Simulation summary

Calculations on tetragonal CuGa₃As₂Se₂ (P-4m2) with HSE06 yield a calculated Eg (direct) of 1.012 eV.
With HSE06, we obtain for trigonal AcHgO₆I (P312) (+3% isotropic strain within the (10-10) plane) a calculated Eg (direct) of 3.016 eV.
Calculations on triclinic LiAgIn₂Se₃Te (P1) with HSE06 yield a calculated Eg (direct) of 1.694 eV.
Calculations on cubic LiCuSe (F-43m) with mBJ yield a calculated Eg (direct) of 1.424 eV.
With rSCAN, we obtain for cubic Cs₂KRhCl₆ (Fm-3m) a calculated Eg (direct) of 2.003 eV.
With r²SCAN0, we obtain for orthorhombic Ga₄AlAs₅ (Imm2) a calculated Eg (direct) of 2.473 eV. As measured, Al0.2Ga0.8As (alloy, F-43m) has a band gap of 1.76 eV (film, low temperature, -400 mV bias, photocurrent onset).
With M05-2X, we obtain for orthorhombic BAl₃P₃Sb (Amm2) a calculated Eg (direct) of 3.592 eV.
With r²SCANh+SOC, we obtain for orthorhombic cesium lead bromide (-1.2% strain applied along the [100] axis) a calculated Eg (direct) of 3.394 eV.
With vdW-DF-cx, we obtain for rhombohedral Ge₂Bi₂STe₄ (R3m) a calculated Eg (direct) of 0.775 eV.
With r2SCAN, we obtain for tetragonal CsRbNa₂Se₂ (P4mm) a calculated Eg (direct) of 2.656 eV.
With HSE06, we obtain for rhombohedral Ca₂SSe (R-3m) (-1.5% isotropic strain within the (0001) plane) a calculated Eg (direct) of 3.893 eV.
Calculations on scheelite-type calcium tungstate (+2.25% [110]/[001] shear strain) with mTASK yield a calculated Eg (direct) of 5.524 eV.
Calculations on monoclinic Sc₅AlN₆ (P2/m) with WC (remark: doubtful: the gap is so narrow that the bands may be crossed or inverted) yield a calculated Eg (direct) of 0.076 eV.
With PBEsol, we obtain for orthorhombic Ba₂CdO₃ (Immm) a calculated Eg (direct) of 0.653 eV.
With GW (G0W0 from HSE06), we obtain for trigonal TiSi₂C₃ (P3m1) (lattice fixed to that of TaSi₂C₃) a calculated Eg (direct) of 2.008 eV.
Calculations on MgCN2 (R-3m) (-0.8% uniaxial strain along [11-20]) with sX-LDA yield a calculated Eg (direct) of 5.178 eV.
Calculations on orthorhombic SrZrO₃ (strontium zirconate) (Pnma) (+2% isotropic strain within the (001) plane) with HISS yield a calculated Eg (direct) of 6.011 eV.
With B3LYP, we obtain for trigonal SrMg₂As₂ (P-3m1) a calculated Eg (direct) of 2.681 eV.
Calculations on triclinic BaAg₂GeSSe₃ (P1) (-1% strain applied along the [100] axis) with HSE06 yield a calculated Eg (direct) of 1.425 eV, a total energy per atom referenced to zero strain of 0.350 meV atom⁻¹ and a uniaxial stress (tension positive) of -0.418 GPa.
Calculations on monoclinic InGa₂AlP₂As₂ (Cm) with HSE06 yield a calculated Eg (direct) of 1.696 eV.
With HSE06, we obtain for orthorhombic K₂BaCdBiSb (I2₁2₁2₁) a calculated Eg (direct) of 0.735 eV.
Calculations on Mg2SO (Cmmm) (+3.6% shear strain between [010] and [100]) with HSE06 yield a calculated Eg (direct) of 3.326 eV.
Calculations on GaSCl (R3m) (on the lattice of AlSCl) with PBEsol+D3(BJ) yield a calculated Eg (direct) of 2.448 eV.
With PBEsol, we obtain for tetragonal MgZrN₂ (I4₁/amd) a calculated Eg (direct) of 0.497 eV.
With r²SCAN+rVV10, we obtain for orthorhombic Sc₂Al₃N₅ (Imm2) a calculated Eg (direct) of 3.118 eV.
Calculations on cubic BaSiF₆ (barium hexafluorosilicate) (Fm-3m) (+3% isotropic strain within the (001) plane) with HSE06 yield a calculated Eg (direct) of 8.751 eV.
Calculations on CsAgTe (P63/mmc) with vdW-DF3-opt1 yield a calculated Eg (direct) of 0.432 eV.
Calculations on MgTe (P42/mnm) (at 4 GPa) with B1WC (remark: doubtful: the result may have an error that comes from the set-up or the analysis) yield a calculated Eg (direct) of 1.259 eV. Measurements on MgTe (F-43m) at ambient pressure find a band gap of 3.5 eV (quoted in the Experimental column of Table 1).
With LAK, we obtain for monoclinic SnPb₂SiO₈ (C2/m) (lattice fixed to that of SnGe₂SiO₈) a calculated Eg (direct) of 2.912 eV.
With DD-r²SCANH+SOC, we obtain for rhombohedral BiInF₆ (R-3) a calculated Eg (direct) of 8.172 eV.
With r²SCAN50, we obtain for ZnAl2SnAs4 (I-42m) a calculated Eg (direct) of 3.759 eV.
With evGW0@r²SCAN, we obtain for Y2In2GaN5 (R-3m) (-2.25% biaxial strain in the (10-10) plane, other dimensions held) a calculated Eg (direct) of 2.489 eV.